Calculated properties

K₂Ca₄Si₈O₂₁ in P-1, triclinic by r²SCAN → mean atomic volume 13.7 Å3/atom [observed: volume = 13.75 Å³/atom (298 K, diffraction)]
(110)-oriented CuAlTeS surface in Cc, monoclinic by r2SCAN+rVV10 → specific surface energy 0.58 J m⁻²
Ti₃Rh₂In₃ in P-62m, hexagonal by r²SCAN → mean atomic volume 17.6 Å3/atom
Ca2CrNbO6 in P21/c, (11-1) surface by r2SCAN+U → specific surface energy 1.43 J m⁻²
ThRu₃Si₂ in P6/mmm, hexagonal by r²SCAN → E_f -0.77 eV/atom
SrYPd in P2₁/c, monoclinic by r²SCAN → mean atomic volume 30.3 Å3/atom
SrBi₂Te₄ in R-3m, rhombohedral by phonons at Γ and the response to a field (r2SCAN+rVV10) → low-frequency dielectric constant used as input to AMSET 36.0, effective energy of the polar optical phonons 15 meV
Mg2Pd3Au in Cmmm by G₀W₀@r2SCAN → hot-electron lifetime at 2 eV (G0W0) 11.5 fs, G0W0 electron inelastic scattering length at 2 eV 12.9 nm, G0W0 electron inelastic scattering length at 5 eV 2.2 nm, hot-hole lifetime at 2 eV (G0W0) 11.8 fs, inelastic mean free path (IMFP) of 2 eV holes from G₀W₀ 2.1 nm
MgZnTi₂O₆ in R3, rhombohedral by r²SCAN → mean atomic volume 10.3 Å3/atom
Ca₃Pt₄Al₇ in C2/m, monoclinic by r2SCAN, for the best-conducting or the mean polarisation → energy of the first plasmon for the polarisation of highest conductivity or averaged over polarisations 15.08 eV
(010)-oriented Ga₂AlN₃ surface in Cmc2₁, orthorhombic by r2SCAN+rVV10 → specific surface energy 2.26 J m⁻²
SrCaF₄ in Cmc2₁, orthorhombic by r2SCAN+rVV10 → mean atomic volume 15.5 Å3/atom
SrHf₃N₄ in P6₃/mmc, hexagonal by PBEsol → mean atomic volume 12.6 Å3/atom
anatase titanium(IV) oxide in I4₁/amd, tetragonal by r2SCAN, of the electrons alone, at long wavelengths → refractive index anisotropy (Δn) 0.089, n 2.452 [observed: size of the birefringence = 0.073 (anatase, at 589 nm, uniaxial negative), refractive index = 2.52 (anatase, mean index)]
ScIn₃S₆ in R3, rhombohedral by r²SCAN → lattice thermal conductivity κ_a at room temperature from r2SCAN BTE calculations 2.60 W/mK, BTE-calculated b-direction phonon thermal conductivity κ_ph at room temperature in r2SCAN 2.60 W/mK, lattice thermal conductivity κ_L in the c direction at room temperature from the phonon BTE with the r2SCAN functional 3.10 W/mK, thermal-conductivity-weighted median phonon mean free path at room temperature from r2SCAN BTE calculations 55.6 nm, isotropic average of the lattice thermal conductivity tensor at room temperature without isotopic disorder (phonon Boltzmann equation, r2SCAN meta-GGA) 2.77 W/mK, 4ph share of heat-carrying phonon scattering at room temperature in r2SCAN 6.94 %
barium yttrium tantalate (Ba₂YTaO₆) in I4/m, tetragonal by MPB, on r2SCAN with the gap of HSE06 → shortest wavelength with anomalous dispersion in a waveguide 590 nm